Computed values

PBE gives TiWRuAl in F-43m (remark: without LO-TO splitting) an ω_max(Γ) of 320 1/cm. PBEsol gives HfZrBSi in P4/mmm a bulk modulus K of 143 GPa. r2SCAN gives TaTiNbN3 in I4mm an average DOS within approximately ±0.2 eV of the Fermi level of 0.430 states/eV per atom, a direction-averaged Drude plasma frequency of 8.795 eV, a ħω_p,ab of 9.536 eV, an ωp ∥ c of 7.084 eV, a direction-averaged resistivity scaling figure of merit (ρ0λ) of 5.534 10⁻¹⁶ Ω m² and an in-plane ρλ product of 4.816 10⁻¹⁶ Ω m². r2SCAN gives fluorite-type AuGa2 ([001] axis strained uniaxially by +1.2%) a mean atomic volume of 18.9 Å3/atom. In the lab, unstrained AuGa2 (Fm-3m) shows a volume of 18.57 Å³/atom (diffraction). PET-OMAD-S (machine-learned potential) predicts that L12 NbZn3 in Pm-3m has a polycrystalline longitudinal elastic wave velocity vl of 5.268 km/s, a polycrystalline transverse sound velocity of 2.935 km/s and an elastic Debye temperature θD of 398.3 K. PBEsol gives the Pt-Cu-Al compound PtCuAl4 in I422 a direction-averaged Drude plasma frequency of 6.812 eV, a ħω_p,ab of 7.054 eV, an ωp ∥ c of 6.301 eV, a direction-averaged resistivity scaling figure of merit (ρ0λ) of 9.652 10⁻¹⁶ Ω m², an in-plane ρλ product of 9.380 10⁻¹⁶ Ω m² and a bulk resistivity × MFP, c direction of 10.25 10⁻¹⁶ Ω m². PBE gives ordered Ta0.5Nb0.5C in P-6m2 a mean atomic volume of 13.2 Å3/atom. PBEsol gives rutile GeO2 in P42/mnm a theoretical smallest direct gap of 1.610 eV. Experimentally, it has a band gap of 4.68 eV (rutile). LDA predicts that Mo in Im-3m has a Poisson's ratio (Voigt–Reuss–Hill average) of 0.310, a polycrystalline longitudinal elastic wave velocity vl of 6.606 km/s, a polycrystalline transverse sound velocity of 3.466 km/s and an elastic Debye temperature θD of 467.4 K. Experimentally, it has a Poisson's ratio of 0.32 (isotropic), a longitudinal speed of sound of 6.29 km/s (293 K), a transverse speed of sound of 3350 m/s (298 K) and a Debye temperature of 460 K (calorimetric, natural isotopic composition). PET-OMAD-S (machine-learned potential) gives the Ag-Al compound AgAl3 in I4/mmm a C44 of 22.16 GPa, a Poisson's ratio (Voigt–Reuss–Hill average) of 0.359, a polycrystalline longitudinal elastic wave velocity vl of 4.989 km/s, a polycrystalline transverse sound velocity of 2.341 km/s and an elastic Debye temperature θD of 308.8 K. LDA predicts that marcasite-type FeSe2 in Pnnm ([001] axis strained uniaxially by -1%) has a theoretical band gap of 0.26 eV. As measured, unstrained FeSe2 (Pnnm) has a band gap of 0.9 eV. LDA gives L12 Ni3Ge a mean atomic volume of 10.6 Å3/atom. SevenNet-l3i5 (machine-learned potential) predicts that the Ti-Nb-Ru compound TiNbRu2 in P4/mmm has a ΔHf of -0.49 eV per atom. PBEsol predicts that TiHfC2 in P4/mmm has a direction-averaged resistivity scaling figure of merit (ρ0λ) of 24.79 10⁻¹⁶ Ω m², an in-plane ρλ product of 25.31 10⁻¹⁶ Ω m², a bulk resistivity × MFP, c direction of 23.82 10⁻¹⁶ Ω m², a Poisson's ratio (Voigt–Reuss–Hill average) of 0.205, a polycrystalline longitudinal elastic wave velocity vl of 7.309 km/s and a polycrystalline transverse sound velocity of 4.454 km/s. PBE gives rubidium silver bromide (RbAgBr2) in P4/mmm (remark: doubtful: the cell and its end members may not have kept one structure) an excess enthalpy over a mechanical mixture of Fm-3m RbBr and Fm-3m AgBr of 148.3 meV per atom. PBEsol predicts that Na in Im-3m (under 2 GPa pressure) has an electrical resistivity at 300 K of 1.8 μΩ-cm. Measurements on Na (Im-3m) at ambient pressure find a resistivity of 4.88 μΩ cm (298 K). PET-OMAD-S (machine-learned potential) predicts that rock-salt HfC in Fm-3m (at 4 GPa) has a bulk modulus K of 247 GPa. In experiments on HfC (Fm-3m) at ambient pressure, the bulk modulus is 241 GPa (298 K). RPBE predicts that Al2PAs in P-4m2 has a mean atomic volume of 22.6 Å3/atom. RPBE predicts that NaNCS in R3m has a theoretical smallest direct gap of 4.393 eV. RPBE predicts that the Au-In compound AuIn2 in Fm-3m (+1% (111) biaxial strain) (remark: without LO-TO splitting) has an ω_max(Γ) of 109 1/cm. r2SCAN predicts that the Ag-Cu-Sn compound AgCu2Sn in P-6m2 has a ΔHf of 0.21 eV per atom. MACE-MPA-0 (machine-learned potential) gives NaTl-type NaIn (-1.2% (001) biaxial strain) (remark: without LO-TO splitting) an ω_max(Γ) of 163 1/cm. PBEsol predicts that β-cristobalite SiO2 in I-42d has a C13 of 14.12 GPa, a C33 of 82.64 GPa, a C44 of 21.47 GPa, a Poisson's ratio (Voigt–Reuss–Hill average) of 0.057, a polycrystalline longitudinal elastic wave velocity vl of 5.309 km/s and a polycrystalline transverse sound velocity of 3.639 km/s. As measured, SiO2 (amorphous) has a Poisson's ratio of 0.17 (glass), a longitudinal speed of sound of 5.96 km/s (typical value for silica optical fibre) and a transverse speed of sound of 3764 m/s (293 K). PBEsol predicts that zirconium ruthenium silicide (ZrRuSi) in F-43m has a ΔHf of -0.41 eV per atom. LDA gives Ti2MoCN2 in P3m1 (using the Ti2HfCN2 cell parameters) a theoretical band gap of 0.00 eV. PET-OMat-S (machine-learned potential) gives lithium copper antimonide (Li2CuSb) in F-43m a polycrystalline longitudinal elastic wave velocity vl of 4.190 km/s, a polycrystalline transverse sound velocity of 2.341 km/s and an elastic Debye temperature θD of 308.5 K. GW (G0W0 from PBE) predicts that rock-salt LiCl in Fm-3m (under 6 GPa pressure) has a theoretical smallest direct gap of 9.937 eV. As measured, LiCl (Fm-3m) at ambient pressure has a band gap of 9.5 eV (approximate, exciton absorption not clearly separated, optical absorption). PBEsol gives Rb in Im-3m (under 3 GPa pressure) a unit-cell edge length a of 4.791 Å, a mass density of 2.581 g/cm³, a ⟨dNN⟩ of 4.149 Å, a min. Rb–1NN distance of 4.149 Å, a maximum first-shell Rb–neighbour separation r_max of 4.149 Å and a volume strain εV of -36.18 %. Measurements on Rb (bcc, Im-3m) at ambient pressure find a = 5.62 Å and a density of 1532 kg/m³ (293 K). PBEsol predicts that NbGa2 in P6/mmm has a lowest optical-branch frequency at the BZ center (negative for an imaginary mode) of 82.22 1/cm. LDA gives the Ag-Mo compound AgMo3 in Pm-3m a theoretical band gap of 0.00 eV. PET-OMAD-S (machine-learned potential) predicts that Sr2SeO in P4/mmm (remark: doubtful: the cell and its end members may not have kept one structure) has an excess enthalpy over a mechanical mixture of Fm-3m SrO and Fm-3m SrSe of 358.3 meV per atom. PBEsol predicts that Ga4As3P in P-43m has a mean atomic volume of 22.0 Å3/atom.